DFT results

Calculations on InGeBi (No. 8) with TM yield a calculated band gap of 0.00 eV.

Calculations on AlB2-type niobium diboride (No. 191) with HSEsol yield a mean atomic volume of 9.0 Å³/atom.

Calculations on C10H8Cl2CuI2N2 (No. 2) with r2SCAN+D3(BJ) yield a max. atomic spin moment ms of 0.595 μ_B.

Calculations on TaNb2W3Al2 (No. 5) (on the lattice of TaMo2W3Al2) with r2SCAN meta-GGA yield an avg. NN distance rNN of 2.567 Å and an average nearest-neighbor distance at the 14-coordinate Nb site of 2.908 Å.

Calculations on Na2AlH5 (No. 123) (+2.4% biaxial strain in the (110) plane) with EV93 yield a threshold energy for strong absorption (10 per micrometer) of 5.294 eV, a reflectance (589 nm) of 6.968 %, a real refractive index (589 nm) of 1.717, an absorption index k at 589 nm of 0.000, a real refractive index (193 nm) of 2.529 and an absorption index k at 193 nm of 0.768.

Calculations on Sc5Ga3 (P4/mmm) with MACE-MPA-0 (machine-learned potential) (remark: doubtful: it relaxed to a cell whose proportions differ from the given one's by over 8%) yield a formation energy of -0.47 eV per atom. As measured, Sc5Ga3 (P63/mcm) has a formation enthalpy of -475.2 kJ/mol (powder, 298 K, direct synthesis calorimetry).

Calculations on NaCrHfTe4 (No. 8) (spins ferromagnetic) with DFT (PBEsol) yield a net magnetic moment μ of 0.43 μB per atom.

With PBEsol+DMFT, we obtain for FeCu2 (No. 69) (on the lattice of FeIr2) a max. long-lived d moment (PM state) of 2.522 μ_B and a maximum short-time (τ = 0) d-shell moment of 2.719 μ_B.

With DFT-LDA, we obtain for MoIrCo6 (No. 123) (remark: doubtful: it includes the strain energy of another functional's geometry) a formation energy of 0.00 eV per atom.

Calculations on NaBrF2 (No. 166) (-2.4% biaxial strain in the (0001) plane) with HSE06 hybrid DFT yield an a-axis lattice constant of 3.697 Å, a c of 18.09 Å, a D_calc of 3.278 g/cc, an avg. NN distance rNN of 2.076 Å, a distance from sodium to the closest atom in its first coordination shell of 2.374 Å and a longest Na bond length in the first coordination shell of 2.374 Å.

Calculations on AgPS (No. 62) with TPSS yield a calculated smallest direct gap of 0.319 eV.

Calculations on ordered GaAs0.4Sb0.6 (No. 119) (+2.4% uniaxial strain along [110], other dimensions held) with evGW0@r2SCAN yield a calculated band gap of 0.74 eV.